Computed values

According to HSE06, rocksalt NbC in #225 has a cell volume per atom of 11.0 Å³/atom. In the lab, it shows a volume of 11.16 Å³/atom (diffraction). According to r2SCAN, KHI$_2$ in #140 (remark: without LO-TO splitting) has a maximum zone-center phonon frequency (no LO-TO splitting) of 754 1/cm. According to rev-vdW-DF2, 2H-SnS$_2$ (remark: doubtful: two programs disagree under rev-vdW-DF2) has a lattice thermal conductivity in the c direction at 300 K of 2.291 W/m·K. Experimentally, SnS2 (P-3m1) has a thermal conductivity of 3.45 W/(m K) (nanostructure, 16 nm, in the basal plane, 295 K, microfabricated thermoelectric measurement platform). At the SevenNet-0 (machine-learned potential) level, Sr$_2$NiGe in #160 shows a cell volume per atom of 33.4 Å³/atom. According to LDA, MgCdGe$_2$Bi$_3$As in #1 has a heat of formation of 0.07 eV/atom. According to r2SCAN, HgMg$_3$S$_3$Se in #160 has a calculated direct gap E$_g$,dir of 1.539 eV. According to r2SCAN, PbMgZn$_2$Se$_2$Te$_2$ in #8 has a frequency of the lowest Γ-point optical mode (negative values denote imaginary frequencies) of 39.60 1/cm, an average electronic part of the relative permittivity of 9.009 and a direction-averaged n(0) of 3.002. According to PET-MAD-S 1.6 (machine-learned potential), La$_2$Au$_4$Zn$_2$GaSn in #21 (remark: doubtful: it relaxed to a cell whose proportions differ from the given one's by over 8%) has a heat of formation of -0.64 eV/atom.